Simulation summary

Q: What does DFT-PBEsol give for monoclinic CdMg2O2S (Cm, no. 8)?
A: The calculated E_g is 0.50 eV.

Task: estimate the HISS result for monoclinic KNaS4ScY (P2/m, no. 10).
Answer: calculated E_g 3.47 eV

Q: What does hybrid DFT (HSE06) give for tetragonal Bi2KMg4Sb (P4/mmm, no. 123) (under uniaxial strain of +2.4% in the [001] direction)?
A: The calculated E_g is 1.27 eV.

Q: What does hybrid DFT (HSE06) give for In4P2AsSb (P-42m)?
A: The calculated E_g is 0.51 eV.

Q: What does M05 give for CsMgP (P4/nmm)?
A: The calculated E_g is 2.90 eV.

Task: estimate the SOGGA11 result for Pd2Cu3In3 (P-62m).
Answer: calculated E_g 0.00 eV

Task: estimate the DD-RSH-CAM result for hexagonal AgAlO2 (silver aluminate) (P6_3/mmc, no. 194).
Answer: calculated E_g 3.45 eV
Experiment gives AgAlO2 (Pna21) a band gap of 2.95 eV (powder).

Task: estimate the TM result for HfRhCuSi2 (I-4m2).
Answer: calculated E_g 0.00 eV

Task: estimate the hybrid DFT (HSE06) result for hexagonal AlGa2P3 (P6_3mc, no. 186).
Answer: calculated E_g 2.16 eV

Task: estimate the DFT-PBEsol result for PdCd2 (P-3m1).
Answer: calculated E_g 0.00 eV

Q: What does hybrid DFT (HSE06) give for AlTaO4 (F-43m)?
A: The calculated E_g is 6.47 eV.

Task: estimate the HSE06+D3 result for 1T-tin diselenide.
Answer: calculated E_g 1.41 eV
When it is measured, the band gap is 1.0 eV (1T layered hexagonal (trigonal), optical absorption).